Computed values

compound & symmetry & system & observed & theory & remark & result \\
\hline
SrCs$_2$I$_3$Cl & No. 71 & - & - & DFT-r2SCAN & - & mean clamped-ion dielectric constant 2.735; zero-frequency electronic refractive index (directional average) 1.654 \\
Sc3AlO & Pmmm & on the lattice of Sc3InO & - & r2SCAN-L & - & N(E) within ~0.2 eV of E$_F$ 0.574 states/eV per atom \\
Fe3Ni3SbAs2 & P-62m & - & - & r2SCAN+rVV10 & not the ground state & N(E) within ~0.4 eV of E$_F$ 0.592 states/eV per atom; spin polarization around the Fermi energy -28.26 %; largest atomic spin magnetic moment 2.913 μB \\
γ-InSe & R3m & - & band gap = 1.26 eV (300 K, Photoluminescence) & DFT (LDA) & - & theoretical band gap 0.23 eV \\